{"compound": "triclinic CdTl3SbO5", "space_group": "P-1, #2", "method": "r2SCAN+rVV10", "formation energy from the elements [eV per atom]": -1.20}
{"compound": "orthorhombic CeB2C2", "space_group": "Pbam, #55", "method": "r2SCAN meta-GGA", "ρ_calc [g/cm3]": 5.56, "E_hull (compound itself excluded from the hull) [meV/atom]": 94, "cohesive energy of the solid [eV per atom]": 6.74, "electronic DOS g(E_F) [per eV per atom]": 0.45}
{"compound": "cubic lithium zinc chloride (Li2ZnCl4)", "space_group": "Fd-3m, #227", "method": "r2SCAN+rVV10", "formation energy from the elements [eV per atom]": -1.83}
{"compound": "rhombohedral KSbO3", "space_group": "R-3, #148", "method": "optB86b-vdW", "formation energy from the elements [eV per atom]": -1.73}
{"compound": "monoclinic lithium titanium oxide (Li4Ti3O8)", "space_group": "P2, #3", "method": "r2SCAN meta-GGA", "ρ_calc [g/cm3]": 3.57, "E_hull (compound itself excluded from the hull) [meV/atom]": 19, "cohesive energy of the solid [eV per atom]": 5.82}
{"compound": "monoclinic sodium nickel iron oxide (Na4NiFe3O8)", "space_group": "C2/m, #12", "method": "r2SCAN meta-GGA", "largest site-resolved magnetic moment [μB]": 3.90, "magnetization [T]": 0.42, "lowest energy among non-FM spin configurations, referenced to FM [meV per magnetic atom]": -19}
{"compound": "Ti6Ga2B", "space_group": "P-62m", "method": "r2SCAN meta-GGA", "net magnetization [Bohr magnetons per atom]": 0.00}
{"compound": "MoFeCoP", "space_group": "I-42m", "method": "GGA-PBE", "calculated E_g [eV]": 0.00}
{"compound": "Cs3LiBS4", "space_group": "C2/m", "method": "GGA-PBE", "calculated E_g [eV]": 1.96}
{"compound": "cubic cesium rubidium oxide (CsRbO)", "space_group": "F-43m, #216", "method": "r2SCAN+rVV10", "mean atomic volume [Å^3/atom]": 27.4}
{"compound": "beta-HfNBr", "space_group": "R-3m, #166", "method": "HSEsol", "mean atomic volume [Å^3/atom]": 18.8, "experiment": "HfNBr (Pmmn): volume 21.12 Å³/atom (diffraction)"}
{"compound": "rhombohedral copper chromium sulfide (CuCrS2)", "space_group": "R3m, #160", "method": "HSE06 hybrid DFT", "calculated E_g [eV]": 1.53, "experiment": "CuCrS2 (R3m): band gap 0.83 eV (nanostructure, UV-vis-NIR absorption)"}
{"compound": "triclinic copper zirconium sulfide (CuZr3S6)", "space_group": "P1, #1", "method": "r2SCAN meta-GGA", "formation energy from the elements [eV per atom]": -1.58}
{"compound": "trigonal Mg3Ge2H6Cl8", "space_group": "P-3, #147", "method": "r2SCAN+rVV10", "formation energy from the elements [eV per atom]": -1.16}
{"compound": "LaOs3B2", "space_group": "P6/mmm", "method": "GGA-PBE", "net magnetization [Bohr magnetons per atom]": 0.00}
{"compound": "Rb2CuMgF6", "space_group": "Pmmm", "method": "r2SCAN meta-GGA", "ρ_calc [g/cm3]": 4.53, "E_hull (compound itself excluded from the hull) [meV/atom]": 16, "cohesive energy of the solid [eV per atom]": 4.18}
{"compound": "double perovskite OsNiSr2O6", "space_group": "I4/m, #87", "method": "r2SCAN+U", "calculated E_g [eV]": 0.00}
{"compound": "orthorhombic thorium vanadium oxide (ThV2O6)", "space_group": "Cmmm, #65", "method": "r2SCAN+U", "net magnetization [Bohr magnetons per atom]": 0.22}
{"compound": "cubic lithium barium osmium oxide (LiBa2OsO6)", "space_group": "Fm-3m, #225", "method": "r2SCAN meta-GGA", "ρ_calc [g/cm3]": 7.10, "E_hull (compound itself excluded from the hull) [meV/atom]": -81, "cohesive energy of the solid [eV per atom]": 5.34, "electronic DOS g(E_F) [per eV per atom]": 0.37}
{"compound": "PrOI", "space_group": "P4/nmm", "method": "rev-vdW-DF2", "remark": "4f levels left out", "calculated E_g [eV]": 3.55}
{"compound": "orthorhombic ZnGeTe2", "space_group": "Pnma, #62", "method": "r2SCAN+D4", "formation energy from the elements [eV per atom]": -0.23}
{"compound": "Sr3LaCrTc3O12", "space_group": "P1", "method": "r2SCAN+U", "largest site-resolved magnetic moment [μB]": 2.32, "magnetization [T]": 0.00, "lowest energy among non-FM spin configurations, referenced to FM [meV per magnetic atom]": -239.5}
{"compound": "ScNiB2", "space_group": "Pnma", "method": "GGA-PBE", "mean atomic volume [Å^3/atom]": 10.3}
{"compound": "tetragonal Hf2Zr2Cu intermetallic", "space_group": "I4/mmm, #139", "system": "no spin", "method": "GGA-PBE", "ρ_calc [g/cm3]": 9.74, "cohesive energy of the solid [eV per atom]": 5.81, "electronic DOS g(E_F) [per eV per atom]": 1.04}
{"compound": "Ca2FeOsO6", "space_group": "P21/m", "method": "r2SCAN meta-GGA", "calculated direct gap E_g^dir [eV]": 0.99, "experiment": "Ca2FeOsO6 (P21/c): band gap 1.2 eV"}
{"compound": "rhombohedral cesium tin chloride (CsSnCl3)", "space_group": "R3m, #160", "method": "HSEsol", "formation energy from the elements [eV per atom]": -1.52}
{"compound": "CsLaO2", "space_group": "P63/mmc", "method": "r2SCAN meta-GGA", "formation energy from the elements [eV per atom]": -2.80}
{"compound": "cubic LuAl intermetallic", "space_group": "Pm-3m, #221", "method": "r2SCAN meta-GGA", "formation energy from the elements [eV per atom]": -0.41}
{"compound": "cubic cobalt beryllium phosphide (Co4Be3P)", "space_group": "Im-3m, #229", "method": "r2SCAN meta-GGA", "mean atomic volume [Å^3/atom]": 8.7}
{"compound": "orthorhombic calcium nickel aluminum hydride (CaNiAl2H2)", "space_group": "Pmmn, #59", "system": "no spin", "method": "r2SCAN meta-GGA", "mean atomic volume [Å^3/atom]": 13.3}
{"compound": "cubic tantalum cobalt nitride (Ta4Co2N)", "space_group": "Fd-3m, #227", "method": "r2SCAN meta-GGA", "ρ_calc [g/cm3]": 14.75, "E_hull (compound itself excluded from the hull) [meV/atom]": -33, "cohesive energy of the solid [eV per atom]": 7.18, "electronic DOS g(E_F) [per eV per atom]": 0.49}
{"compound": "Ba3CeSe7", "space_group": "Imm2", "method": "r2SCAN+rVV10", "formation energy from the elements [eV per atom]": -1.86}